Compound & Symmetry & System & Method & Remark & Result & experiment \\
\hline
CdSn3O4 & P4mm & - & rVV10 & - & m$_{h}$* (harmonic average over directions) 1.010 m₀ & - \\
GaB$_{4}$N$_{5}$ & R3m & (10$\bar{1}$0)-plane biaxial strain: +2% & GGA-PBEsol & - & m$_{h}$* (harmonic average over directions) 0.877 m₀; energy difference ΔE with respect to the unstrained lattice 13.07 meV per atom; average in-plane stress (σ$_{xx}$ + σ$_{yy}$)/2 (tensile > 0) 15.06 GPa & - \\
GaAl$_{5}$Sb$_{6}$ & Cm & - & optB88-vdW & - & m$_{h}$* (harmonic average over directions) 0.151 m₀ & - \\
Zn3SSeTe & P3m1 & +1.5% (0001) biaxial strain & LDA & doubtful: the gap is so narrow that the bands may be inverted & m$_{h}$* (harmonic average over directions) 0.153 m₀ & - \\
Zn$_{3}$SSe$_{2}$ & P3m1 & uniaxial strain ∥ [1$\bar{1}$00]: +1%, transverse dimensions constant & PBE+D3(BJ) & - & m$_{h}$* (harmonic average over directions) 0.275 m₀ & - \\
MgZnO$_{2}$ & P$\bar{4}$m2 & +2.4% biaxial strain in (001), no Poisson relaxation & GGA-PBEsol & - & m$_{h}$* (harmonic average over directions) 0.793 m₀; energy difference ΔE with respect to the unstrained lattice 11.02 meV per atom; average in-plane stress (σ$_{xx}$ + σ$_{yy}$)/2 (tensile > 0) 6.157 GPa & - \\
AlNbO$_{4}$ (aluminium niobate) & Imm2 & - & GGA-PBEsol & doubtful & m$_{h}$* (harmonic average over directions) 1.587 m₀ & - \\
LiLa$_{2}$RuO$_{6}$ & P2$_{1}$/c & - & TPSS & - & m$_{h}$* (harmonic average over directions) 2.294 m₀; maximum spin magnetic moment on a single atom 1.929 μB & ordered moment 2.2 μB (for Ru, give or take 0.2, by neutron diffraction) \\
HgAlGaSe$_{4}$ & I$\bar{4}$ & - & r²SCAN & - & m$_{h}$* (harmonic average over directions) 0.406 m₀ & - \\
AgTaO$_{3}$ (silver tantalate) & R$\bar{3}$c & +4.5% uniaxial deformation along [1$\bar{1}$00] & LDA & doubtful & m$_{h}$* (harmonic average over directions) 1.601 m₀ & - \\
Lu2O3 & P-3m1 & on the lattice of La2O3 & GGA-PBEsol & - & m$_{h}$* (harmonic average over directions) 0.896 m₀ & - \\
Mg$_{2}$SnTiO$_{6}$ & P4mm & - & GGA-PBEsol & - & m$_{h}$* (harmonic average over directions) 4.164 m₀ & - \\
HfSnO$_{4}$ & Cmmm & - & GGA-PBEsol & - & m$_{h}$* (harmonic average over directions) 1.652 m₀ & - \\
Ba$_{3}$ZrHf$_{2}$O$_{9}$ & P4/mmm & - & vdW-DF2 & doubtful & m$_{h}$* (harmonic average over directions) 1.248 m₀ & - \\
Bi$_{2}$S$_{3}$ (bismuth trisulfide) & - & free-standing 2D crystal, +1% in-plane biaxial strain & PBEsol+D3(BJ) & - & m$_{h}$* (harmonic average over directions) 0.568 m₀; energy difference ΔE with respect to the unstrained lattice 1.291 meV per atom; average in-plane stress (tensile positive) 0.597 N/m & - \\
Cd$_{2}$SSe & R3m & (0001)-plane biaxial strain: +1.5% & WC & - & m$_{h}$* (harmonic average over directions) 0.184 m₀ & - \\
Pb$_{2}$HfSnO$_{6}$ & I4mm & under an applied pressure of 6 GPa & AM05 & - & m$_{h}$* (harmonic average over directions) 0.589 m₀ & - \\
GaAlAsP & Pm & -4.5% uniaxial deformation along [010] & GLLB-SC & - & m$_{h}$* (harmonic average over directions) 0.259 m₀ & - \\
RbNaH2 & P4/mmm & - & PBE+SOC & doubtful & m$_{h}$* (harmonic average over directions) 0.885 m₀ & - \\
SrPbHf$_{2}$O$_{6}$ & P4/mmm & - & GGA-PBEsol & doubtful & m$_{h}$* (harmonic average over directions) 1.475 m₀ & - \\
β-quartz silicon dioxide & - & - & GGA-PBE & doubtful & m$_{h}$* (harmonic average over directions) 2.847 m₀ & - \\
Sr$_{2}$ScTaO$_{6}$ & P4/mmm & shear strain of +5.4% between the [110] and [001] directions & GGA-PBEsol & doubtful & m$_{h}$* (harmonic average over directions) 1.450 m₀ & - \\
LaFe$_{3}$B$_{4}$O$_{12}$ & R32 & +1.5% biaxial strain in (0001), no Poisson relaxation & rSCAN & not the ground state; doubtful & m$_{h}$* (harmonic average over directions) 6.851 m₀ & - \\
Na$_{3}$RbF$_{4}$ & Imma & Imma ordering, 50% unlike pairs & MS2 & doubtful & m$_{h}$* (harmonic average over directions) 1.908 m₀ & - \\
PbSrSn$_{2}$O$_{6}$ & P4/mmm & - & r²SCAN & doubtful & m$_{h}$* (harmonic average over directions) 1.347 m₀ & - \\
ZrO$_{2}$ (zirconium oxide) & Pca2$_{1}$ & - & WC & - & m$_{h}$* (harmonic average over directions) 1.931 m₀ & - \\
GaAl$_{3}$N$_{4}$ & P$\bar{4}$3m & - & LDA & - & m$_{h}$* (harmonic average over directions) 0.970 m₀ & - \\
W$_{3}$MoO$_{12}$ & I4mm & - & r²SCAN & doubtful & m$_{h}$* (harmonic average over directions) 1.611 m₀ & - \\
Ba$_{2}$ZrSnO$_{6}$ & P4/mmm & - & GGA-PBEsol & doubtful & m$_{h}$* (harmonic average over directions) 1.335 m₀ & - \\
hexagonal tripotassium antimonide & - & under an applied pressure of 2 GPa & GLLB-SC & doubtful & m$_{h}$* (harmonic average over directions) 2.022 m₀ & - \\
LaScInN$_{3}$ & Imm2 & - & GGA-PBEsol & doubtful: the gap is so narrow that the bands may be inverted & m$_{h}$* (harmonic average over directions) 0.617 m₀ & - \\
Na$_{2}$CoGaO$_{4}$ & C2/m & - & GGA-PBEsol & doubtful & m$_{h}$* (harmonic average over directions) 4.052 m₀ & - \\